DFT results

Ga₂AlSb₃ in No. 119
functional: GLLB-SC
theoretical direct gap E_g,dir: 0.805 eV

gamma-titanium aluminide, -1.6% uniaxial deformation along [110]
functional: DFT-PBE
density of states N(E) averaged over approximately E_F ± 0.2 eV: 0.902 states/eV per atom
average Fermi velocity: 3.710 10⁵ m/s

TiCu₂Al in No. 99
functional: WC
formation energy from the elements: -0.21 eV per atom

wurtzite ZnTe in P63mc, at 4.5 GPa
functional: DFT-PBEsol
lattice parameter along the a axis: 4.170 Å
lattice constant c: 6.884 Å
mass per unit volume: 6.181 g/cm3
average nearest-neighbour interatomic distance: 2.562 Å
shortest center-to-vertex distance in the Zn coordination polyhedron: 2.562 Å
longest Zn bond length in the first coordination shell: 2.565 Å
experiment: ZnTe (P63mc) at ambient pressure: a = 4.27, c = 6.99 Å (diffraction); ZnTe (zincblende, F-43m) at ambient pressure: density = 5.636 g/cm³